Computed values

r²SCAN predicts that rock-salt SnSb (Fm-3m) (remark: doubtful) has a longitudinal wave velocity of the polycrystalline aggregate of 3.954 km s⁻¹, an isotropic aggregate VS of 2.322 km s⁻¹ and a θD^el of 249.8 K. When SnSb (rhombohedral, incommensurately modulated superlattice, R-3m) is measured, the Debye temperature is 208 K (calorimetric, specific heat). PET-MAD-S 1.6 (machine-learned potential) gives ZrTiGe2O8 (C222) an average κL at 300 K of 9.305 W/m·K and a Tr(κL)/3 at 300 K with zero isotopic mass variance of 9.393 W/m·K.